Calculated properties

Q: What does r2SCAN meta-GGA give for L12 Cu3Ag in Pm-3m (biaxial ε_∥ = +2%, (001) plane)?
A: The mean Fermi velocity ⟨v_F⟩ is 9.069 10⁵ m/s, the total energy per atom referenced to zero strain is 3.495 meV/atom and the average in-plane stress (tensile positive) is 2.090 GPa.

Q: What does MACE-MPA-0 (machine-learned potential) give for Sn3Ge5C2 in Imm2?
A: The G_Hill is 20.74 GPa, the Hill-averaged Young's modulus is 56.73 GPa, the Poisson's ratio (Voigt–Reuss–Hill average) is 0.368, the empirically estimated Vickers hardness is 3.132 GPa, the isotropic aggregate V_P is 4.140 km/s and the v_t (polycrystal) is 1.894 km/s.

Q: What does PET-OMat-S (machine-learned potential) give for Hg4Zn4S7Se in P3m1 (-4.5% uniaxial strain along [0001], other dimensions held)?
A: The lowest optical phonon frequency at Γ (imaginary shown as negative) is 17.78 cm-1.

Q: What does DFT-LDA give for Mn2AuAl in P4/mmm?
A: The DOS within ~0.4 eV of E_F is 0.661 states/eV per atom and the largest atomic spin magnetic moment is 3.089 μ_B.

Task: estimate the r2SCAN meta-GGA result for NiSi3P4 in I-42m (at 4 GPa).
Answer: cell volume per atom 17 Å³/atom
In experiments on NiSi3P4 (I-42m) at ambient pressure, the volume is 17.22 Å³/atom (diffraction).

Task: estimate the PET-MAD-S 1.6 (machine-learned potential) result for Ga3AlP2Sb2 in Amm2.
Answer: compression modulus 62 GPa

Task: estimate the optB88-vdW result for TaMo in Pm-3m.
Answer: DOS within ~0.2 eV of E_F 0.608 states/eV per atom

Task: estimate the DFT (PBE) result for GaB3N2As2 in R3m.
Answer: DOS within ~0.2 eV of E_F 0.040 states/eV per atom

Task: estimate the PET-OMAD-S (machine-learned potential) result for Zr3WRu2Si3 in Amm2 (-1.5% biaxial strain in the (001) plane).
Answer: total energy per atom referenced to zero strain 7.534 meV/atom and average in-plane stress (tensile positive) -5.213 GPa

Q: What does r²SCAN+D3(BJ)-ATM give for CuBiH4 in Cmmm (at 2 GPa)?
A: The DOS within ~0.2 eV of E_F is 0.183 states/eV per atom.

Task: estimate the r2SCAN meta-GGA result for Al3As2Sb in Cm (biaxial ε_∥ = +3%, (001) plane).
Answer: cell volume per atom 26 Å³/atom

Task: estimate the r2SCAN meta-GGA result for Rb2KInF6 in Fm-3m (+1.2% biaxial strain in the (001) plane).
Answer: mass density 3.758 g cm⁻³, average nearest-neighbor distance 2.353 angstrom, shortest bond length from In to its first coordination sphere 2.071 angstrom, maximum distance from In to its first-shell neighbors 2.087 angstrom and perpendicular strain ε_⊥ along the (001) normal -0.368 %

Q: What does DFT (PBEsol) give for α-Si3N4 in P31c (biaxial ε_∥ = -3.6%, (0001) plane)?
A: The static dielectric constant ε_0 is 8.
Measurements on unstrained Si3N4 (α, P31c) find a static permittivity of 7.68 (CVD, at 35 GHz, density 3.15 g/cm3).

Task: estimate the Stillinger-Weber (force field) result for CdZn2S2Se in P3m1 (-2.4% biaxial strain in the (0001) plane).
Answer: total energy per atom referenced to zero strain 11.39 meV/atom and average in-plane stress (tensile positive) -3.422 GPa

Q: What does DFT (PBE) give for HfTi3Se5O3 in Pmm2?
A: The DOS within ~0.4 eV of E_F is 0.271 states/eV per atom.

Q: What does MACE-MPA-0 (machine-learned potential) give for Sn2SbNbO6 in Pmm2?
A: The cell volume per atom is 17 Å³/atom.